Computed values

Compound  Symmetry  System  Functional  Remark  Result  measured
Pu2TaRh9  P-3m1  (0001) surface, 13.6 Å film  DFT (r2SCAN)  -  work function φ 3.92 eV  -
MgHfAs2  R3m  -  DFT (PBEsol)  -  E_f -0.72 eV per atom  -
Nb3WMo6  P21/m, No. 11  -  DFT (r2SCAN)  -  closest atom–atom distance 2.720 angstrom  -
aluminum sulfide  C2/m, No. 12  (100) surface plane, 7.4 Å thick film  TM  doubtful: it includes the strain energy of another functional's geometry  surface energy σ 0.31 J/m²  -
AuGa  P63/mmc, No. 194  (10-10) surface plane, 10.0 Å thick film  hybrid DFT (HSE06)  -  calculated band gap E_g 0.00 eV  bulk AuGa (Pnma): band gap = 0 eV (a metal, no gap)
Sn6CuAg5  R-3, No. 148  -  hybrid DFT (HSE06)  -  mean atomic volume 22.7 Å³ per atom  -
TaMoS2Se2  P2/m, No. 10  -  DFT (LDA)  -  DOS within ~0.4 eV of E_F 0.537 states/eV per atom  -
Ba7Sr4Ca  P-3m1  La substituting for Sr (site 1 of 2), 1 in 16  DFT (r2SCAN)  doubtful  total spin moment per cell 0.483 μB; maximum local spin moment 0.315 μB  -